Calculated properties

We ran r2SCAN+D4 on HfIN (P2$_1$/m) and found that its formation enthalpy is -1.52 eV atom⁻¹.
When Ge$_{19}$Rh$_{30}$Sc$_6$ (P$\bar{6}$) (spin polarization neglected) is calculated with r2SCAN, the formation enthalpy is -0.73 eV atom⁻¹.
When I$_6$K$_2$MgSn (R3) is calculated with r2SCAN+rVV10, the formation enthalpy is -1.16 eV atom⁻¹.
When Ba$_2$Ga$_3$Mg (Cm) is calculated with r2SCAN, the formation enthalpy is -0.42 eV atom⁻¹.
When Pb$_2$SbTe (P4/nmm) is calculated with r2SCAN, the formation enthalpy is -0.20 eV atom⁻¹.
When BeLi$_2$S$_4$Si (P$\bar{4}$2m) is calculated with r2SCAN, the formation enthalpy is -1.17 eV atom⁻¹.
When Pd$_2$Sb (Fm$\bar{3}$m) is calculated with r2SCAN, the formation enthalpy is -0.36 eV atom⁻¹.
We ran optB86b-vdW on FHSr (Pnma) and found that its formation enthalpy is -2.35 eV atom⁻¹.
We ran r2SCAN on CaMg2GaN3 (Imm2) and found that its formation enthalpy is -0.86 eV atom⁻¹.
We ran HSE06 on BaAl2Si2O8 (C2/c) and found that its formation enthalpy is -3.15 eV atom⁻¹. Experiment gives BaAl2Si2O8 (phase not stated) a formation enthalpy of -4222.1 kJ/mol (298 K).
When NiAs-type TeZr is calculated with r2SCAN, the formation enthalpy is -0.96 eV atom⁻¹.
We ran r2SCAN on F$_6$K$_2$Pt (P$\bar{3}$m1) and found that its formation enthalpy is -2.38 eV atom⁻¹. When it is measured, the formation enthalpy is -2055 kJ/mol (at 298 K, by solution calorimetry).